Within revPBE, FeAuNi2 in Pmma, no. 51 is found to have a DOS within ~0.2 eV of E_F of 0.879 states/eV per atom, a spin polarization around the Fermi energy of -59.11 % and a largest atomic spin magnetic moment of 3.064 μ_B. TiTaNb2Ru4 in Amm2, no. 38 (under an applied pressure of 6 GPa) was studied in DFT-LDA, where its DOS within ~0.2 eV of E_F equals 0.942 states/eV per atom. PdCuAuSn in Pmm2, no. 25 was studied in GGA-PBEsol, where its DOS within ~0.2 eV of E_F equals 0.385 states/eV per atom. Within GGA-PBE, InNiPdSn in P3m1, no. 156 is found to have a DOS within ~0.2 eV of E_F of 0.532 states/eV per atom and a mean magnitude of the group velocity on the Fermi surface of 5.577 10⁵ m/s. LiPt6Pd in P4/mmm (-3% uniaxial strain along [001], other dimensions held) was studied in PW91, where its DOS within ~0.2 eV of E_F equals 0.998 states/eV per atom. Ta2NbN3 in Amm2, no. 38 was studied in GGA-PBE (remark: doubtful), where its DOS within ~0.2 eV of E_F equals 0.049 states/eV per atom. Within GGA-PBEsol, CaMnBi2 in P4/nmm, no. 129 ((110) biaxial strain, ε = -1%) is found to have a DOS within ~0.2 eV of E_F of 0.362 states/eV per atom, a largest atomic spin magnetic moment of 3.603 μ_B, a strain energy per atom of 1.917 meV per atom and a mean biaxial stress (tension positive) of -1.024 GPa. Measurements on unstrained CaMnBi2 (P4/nmm) find an ordered moment of 3.68 μB (single crystal, for Mn, 50 K, single-crystal neutron diffraction). Within r2SCAN+rVV10, SnCdSeTe in Pm, no. 6 (with the lattice vectors of SnGeSeTe) is found to have a DOS within ~0.2 eV of E_F of 0.198 states/eV per atom. RuRhCo2 in P3m1 was studied in GGA-PBEsol, where its DOS within ~0.2 eV of E_F equals 1.060 states/eV per atom, its mean magnitude of the group velocity on the Fermi surface equals 3.628 10⁵ m/s, its spin polarization around the Fermi energy equals -7.16 %, its largest atomic spin magnetic moment equals 1.639 μ_B, its isotropically averaged Drude plasma energy equals 6.254 eV and its intraband plasma energy for polarisation parallel to the basal plane equals 6.521 eV. Ge3C in P3m1, no. 156 (uniaxial strain ε = -1.6% along [11-20]) was studied in GFN1-xTB (tight binding), where its DOS within ~0.2 eV of E_F equals 0.098 states/eV per atom, its strain energy per atom equals 1.405 meV per atom and its uniaxial stress (tension positive) equals -1.359 GPa. L12 TiPd3 was studied in PBEsol+SOC (remark: doubtful), where its DOS within ~0.2 eV of E_F equals 0.350 states/eV per atom and its mean magnitude of the group velocity on the Fermi surface equals 2.380 10⁵ m/s. Within RPBE, Zr2NCl in P-6m2, no. 187 ((0001) biaxial strain, ε = +2.4%) is found to have a DOS within ~0.2 eV of E_F of 0.444 states/eV per atom and a mean magnitude of the group velocity on the Fermi surface of 3.545 10⁵ m/s. Ru2PtNi in P4/mmm, no. 123 (uniaxial strain ε = +1.2% along [100]) was studied in GGA-PBE, where its DOS within ~0.2 eV of E_F equals 1.636 states/eV per atom, its mean magnitude of the group velocity on the Fermi surface equals 3.096 10⁵ m/s, its strain energy per atom equals 1.578 meV per atom and its uniaxial stress (tension positive) equals 3.314 GPa. Within SCAN, Rh3Pb2S2 in R-3m, no. 166 is found to have a DOS within ~0.2 eV of E_F of 0.490 states/eV per atom. Within GGA-PBEsol, Ti5C2N3 in R-3m, no. 166 ((0001) biaxial strain, ε = +2%) is found to have a DOS within ~0.2 eV of E_F of 0.302 states/eV per atom, a strain energy per atom of 13.96 meV per atom and a mean biaxial stress (tension positive) of 11.54 GPa. AgInSn in Cm, no. 8 ((010) biaxial strain, ε = +2%) was studied in GGA-PBE, where its DOS within ~0.2 eV of E_F equals 0.458 states/eV per atom and its mean biaxial stress (tension positive) equals 0.748 GPa.